YPdAl5 (P4/mmm, #123) / PBEsol / formation energy: -0.54 eV/atom
B2NAs (Pmn21, #31) / MS2 (remark: doubtful: it includes the strain energy of another functional's geometry) / formation energy: 0.00 eV/atom
ordered Ge0.1Si0.9 (R3m, #160) / HSE06 / formation energy: 0.01 eV/atom
Ag3SbO4 (P-43n, #218) / r²SCAN / formation energy: -0.64 eV/atom
BaErB2O6 (R-3, #148) / SevenNet-0 (machine-learned potential) / formation energy: -2.81 eV/atom
LaCoZnGa2 (I-4m2) / optB88-vdW (remark: doubtful: it includes the strain energy of another functional's geometry) / formation energy: -0.40 eV/atom
BaSrZr2O6 (P-6m2, #187) / r²SCAN+rVV10 / formation energy: -3.56 eV/atom
AgSbO2 (Pnma, #62) / BLYP (remark: doubtful: it includes the strain energy of another functional's geometry) / formation energy: -0.86 eV/atom
PbIn4P4Se (R3m) / PET-OMat-S (machine-learned potential) / formation energy: -0.20 eV/atom
PbHg2ZnTe2S2 (Pmm2) / optB88-vdW / formation energy: -0.27 eV/atom
PdPtAs4 (P21/c) / LDA / formation energy: -0.46 eV/atom
KLiO (F-43m) / r²SCAN / formation energy: -1.15 eV/atom
SiSe2 (silicon(IV) selenide) (I-42d, #122) / r²SCAN / formation energy: -0.51 eV/atom [observed: SiSe2 (Ibam): formation enthalpy = -180 kJ/mol (298 K, thermochemical tables)]
NbVBr6 (I4/mmm, #139) / PBEsol / formation energy: -0.80 eV/atom
HfZr2GeC4 (P3m1, #156) / LDA (remark: doubtful: it includes the strain energy of another functional's geometry) / formation energy: 0.02 eV/atom
Nb2Pt (I4/mcm, #140) / AM05 / formation energy: -0.38 eV/atom